Simulation summary

At the PW91 level, NiAs-type NiTe (-1.5% biaxial strain in the (0001) plane, other dimensions held) shows a DOS within ~0.2 eV of E_F of 0.608 states/eV per atom, an E_strain of 6.886 meV atom⁻¹ and a mean in-plane stress (negative in compression) of -3.954 GPa.
At the PBE+D3(BJ) level, MgZn6O7 (Imm2, orthorhombic) shows a bulk modulus B_0 of 146 GPa.
At the PBE level, NaSr2CBr (P4mm) (+0.75% uniaxial strain along [100]) shows a DOS within ~0.2 eV of E_F of 0.310 states/eV per atom, an E_strain of 0.069 meV atom⁻¹ and a uniaxial normal stress (compression negative) of 0.121 GPa.
According to mBJ, Bi2Te3 (R-3m, rhombohedral) (-2% biaxial strain in the (0001) plane) has a calculated energy band gap of 0.66 eV. Measurements on unstrained Bi2Te3 (rhombohedral tetradymite, R-3m) find a band gap of 0.13 eV (earlier experiments).
At the r2SCAN+rVV10 level, PbS (P63/mmc) (started as NiAs type) shows a Debye temperature from elastic wave velocities of 214.2 K. Experiment gives PbS (Fm-3m) a Debye temperature of 229 K (from elastic constants).
According to PBEsol, Mg3ZnO4 (Pm-3m, cubic) has a VRH shear modulus G of 111.5 GPa, a VRH-averaged elastic modulus E of 273.8 GPa, an elastic stiffness c11 of 288.4 GPa, an elastic stiffness c12 of 107.6 GPa and an elastic stiffness c44 of 128.3 GPa.
According to PBEsol, FeCoPtNi (Pmmm, orthorhombic) (-1.2% biaxial strain in the (010) plane) has a DOS within ~0.2 eV of E_F of 0.720 states/eV per atom, an average Fermi velocity of 3.741 10⁵ m/s, a spin polarization P close to the Fermi level of -37.89 %, a maximum site-projected spin moment of 2.838 μB, an E_strain of 3.262 meV atom⁻¹ and a mean in-plane stress (negative in compression) of -3.605 GPa.
At the r2SCAN level, Al2Cu (C2/m, monoclinic) shows a smallest first-neighbour distance of aluminum of 2.596 Å and a longest Al–neighbour distance in the first coordination sphere of 2.847 Å.
According to PBEsol, Gd2AuSb4 (P-4m2, tetragonal) has a ρ of 9.162 g/cm^3, a mean NN distance of 2.942 Å, an a of 4.368 Å, a c-axis length of 9.485 Å and an avg. 1NN shell distance (Sb site) of 3.304 Å.
According to PBEsol, SnSiO4 (C2, monoclinic) has an a of 5.243 Å, a cell length b of 9.298 Å, a c-axis length of 8.909 Å, a ρ of 3.224 g/cm^3, a mean NN distance of 1.705 Å and a conventional-cell β of 90.78 degrees.
According to PET-OMat-S (machine-learned potential), CdPtInPb (F-43m, cubic) has a lowest zone-center optical phonon frequency (negative if imaginary) of 13.68 cm^-1.
According to SevenNet-l3i5 (machine-learned potential), fluorite-type CoSi2 (Fm-3m) (-2% biaxial strain in the (001) plane) has a lowest zone-center optical phonon frequency (negative if imaginary) of 276.6 cm^-1.
At the PET-OMat-S (machine-learned potential) level, InAlSb2 (Cm, monoclinic) (-0.5% biaxial strain in the (100) plane) shows an average volume per atom of 26.0 Å³/atom.
According to PBEsol, Hf3Zr2O10 (R-3m, rhombohedral) (+1.5% biaxial strain in the (10-10) plane) has a m_e* of 0.95 m_e.
According to PET-MAD-S 1.6 (machine-learned potential), Zn8S5Se3 (P3m1) has an elastic stiffness c44 of 27.50 GPa, a Hill-averaged Poisson ratio of 0.299, a speed of sound (longitudinal, polycrystalline) of 4.934 km/s, a polycrystalline shear wave velocity of 2.641 km/s and a Debye temperature from elastic wave velocities of 319.5 K.
At the LDA level, GeSi2 (Imma, orthorhombic) shows a lowest zone-center optical phonon frequency (negative if imaginary) of 105.8 cm^-1.
According to PBE, MgCd2S2Se (P3m1, trigonal) (remark: without LO-TO splitting) has a top zone-centre optical mode of 345 cm^-1.
According to PBEsol, CuV2Se4 (Fd-3m) (remark: not the ground state; doubtful: it includes the strain energy of another functional's geometry) has a formation energy per atom of -0.55 eV per atom.
At the PBEsol level, AgAuO (P4/mmm, tetragonal) shows an average volume per atom of 15.7 Å³/atom.
At the PET-MAD-S 1.6 (machine-learned potential) level, Ba3Si6N2O12 (P-3) (-1% uniaxial strain along [1-100]) shows an E_strain of 0.559 meV atom⁻¹ and a uniaxial normal stress (compression negative) of -1.298 GPa.
According to PBEsol, CsNaI2 (P-3m1) has a formation energy per atom of -1.53 eV per atom.
According to LDA, Ti (Fm-3m, cubic) has an average volume per atom of 16.1 Å³/atom. Experiment gives Ti (P63/mmc) a volume of 17.66 Å³/atom (diffraction).
According to HSE06@PBE, GaS (R-3m, rhombohedral) has a calculated energy band gap of 2.24 eV. In experiments on GaS (3-layer polytype, R-3m), the band gap is 2.55 eV (film, room-temperature photoluminescence).
According to MS2, 1T-SnSSe (+1.5% biaxial strain in the (0001) plane, other dimensions held) has a m_e* of 0.36 m_e.
According to SevenNet-0 (machine-learned potential), LiAuO2 (C2/c, monoclinic) has a formation energy per atom of -0.87 eV per atom.
According to PBE, NiSb2 (Pnnm, orthorhombic) (-1.2% biaxial strain in the (001) plane) has a DOS within ~0.2 eV of E_F of 0.420 states/eV per atom, an E_strain of 3.374 meV atom⁻¹ and a mean in-plane stress (negative in compression) of -2.135 GPa.
At the LDA level, PTaC2 (P3m1, trigonal) shows a DOS within ~0.2 eV of E_F of 0.266 states/eV per atom.
According to PBEsol, Mg3Ti2O7 (Cmc21) (-1.2% biaxial strain in the (001) plane) has a hole effective mass (harmonic mean over directions) of 0.976 m_e, an E_strain of 2.968 meV atom⁻¹ and a mean in-plane stress (negative in compression) of -3.691 GPa.
At the PBE level, GeSi5N8 (Pm) (-4.5% biaxial strain in the (001) plane, other dimensions held) shows a calculated lowest direct band-gap energy E_dir of 4.558 eV.
According to PBE, YScAlN3 (Imm2, orthorhombic) has a hole effective mass (harmonic mean over directions) of 0.383 m_e.
At the r2SCAN level, orthorhombic PtGe (-0.8% biaxial strain in the (001) plane) shows a calculated energy band gap of 0.00 eV. As measured, unstrained PtGe (Pnma) has a band gap of 0 eV (a metal, no gap).
At the CHGNet 0.3.0 (machine-learned potential) level, Pb3Cu3Sb2WO14 (P321, trigonal) shows a lowest zone-center optical phonon frequency (negative if imaginary) of -91.56 cm^-1.